Simulation summary

Calculations on TaNbAsP3 (Cm) with DFT (r2SCAN) yield an atomic volume of 16.6 A^3/atom.
Calculations on Sn₄TiS₄Se₆ (P3m1) with DFT (LDA) yield an atomic volume of 22.9 A^3/atom.
Calculations on Ca₂Mn₄N₂AsP (Amm2) with DFT (r2SCAN) (remark: not the ground state; doubtful) yield an atomic volume of 14.2 A^3/atom.
Calculations on Ga₇NAs₆ (R3m) with GFN1-xTB (tight binding) yield an atomic volume of 22.4 A^3/atom.
Calculations on W₆RhNi intermetallic (Pm3̄) with DFT (LDA) yield an atomic volume of 14.5 A^3/atom.
With DFT (LDA), we obtain for Ba2BiTaO6 (C2/m) an atomic volume of 15.3 A^3/atom.
With DFT (r2SCAN), we obtain for the titanium nickel germanide TiNiGe (Pnma) (-2% uniaxial strain along [010]) an atomic volume of 13.6 A^3/atom.
Calculations on the titanium tantalum vanadium nitride TiTa₃V₂N₆ (R32) with r2SCAN+SOC yield an atomic volume of 9.8 A^3/atom.
With DFT (r2SCAN), we obtain for Zn₄Cu₂Ga intermetallic (I4/mmm) an atomic volume of 14.5 A^3/atom.
With DFT-PBEsol, we obtain for MgPb₄Se₃S₂ (Immm) an atomic volume of 25.7 A^3/atom.
Calculations on ordered LiAgSe₀.₅S₀.₅ (Pm) with r2SCAN+D3(BJ) yield an atomic volume of 18.4 A^3/atom.
With BLYP, we obtain for the nickel tin nitride Ni₃SnN (Pm3̄m) an atomic volume of 12.6 A^3/atom.
With optB86b-vdW, we obtain for the barium strontium aluminum oxide BaSr₂AlO (P4/mmm) an atomic volume of 28.6 A^3/atom.
With DFT (LDA), we obtain for the cesium rubidium iodide Cs₂RbI₃ (P3̄m1) an atomic volume of 49.0 A^3/atom.
With vdW-DF3-opt1, we obtain for Pb₄F₄I₃Br (I4mm) an atomic volume of 25.0 A^3/atom.
Calculations on TaZr₃Mo₃Al intermetallic (R3) with DFT (r2SCAN) yield an atomic volume of 18.3 A^3/atom.
With Stillinger-Weber (force field), we obtain for ordered Cd₀.₂Zn₀.₈Se₀.₈Te₀.₂ (R3m) (-1.6% biaxial strain in the (11-20) plane) an atomic volume of 24.3 A^3/atom.
Calculations on the strontium titanium oxide SrTiO₃ (R3c) with DFT (r2SCAN) yield an atomic volume of 12.0 A^3/atom. When SrTiO3 (Pm-3m) is measured, the volume is 11.91 Å³/atom (diffraction).
With PET-OMat-S (machine-learned potential), we obtain for GaAl₂P₂Sb (I4̄m2) an atomic volume of 23.7 A^3/atom.
With PBEsol+D3(BJ), we obtain for Li₂TeIBr₅ (Cm) (-2% uniaxial strain along [100]) an atomic volume of 26.1 A^3/atom.
Calculations on 1T-PtSe2 (P-3m1) with optB88-vdW yield an atomic volume of 22.1 A^3/atom. When PtSe2 (P-3m1) is measured, the volume is 20.18 Å³/atom (diffraction).
Calculations on CaMg₃Sc₂Ag₆ intermetallic (I4mm) with r2SCAN+D3(BJ)-ATM yield an atomic volume of 19.6 A^3/atom.
With DFT (LDA), we obtain for ordered ScSe₀.₅Te₀.₅ (R3̄m) an atomic volume of 21.4 A^3/atom.
Calculations on epsilon-Co₃N (-2.25% biaxial strain in the (11-20) plane) with hybrid DFT (HSE06) (remark: doubtful: the cell isn't fully relaxed) yield an atomic volume of 10.8 A^3/atom.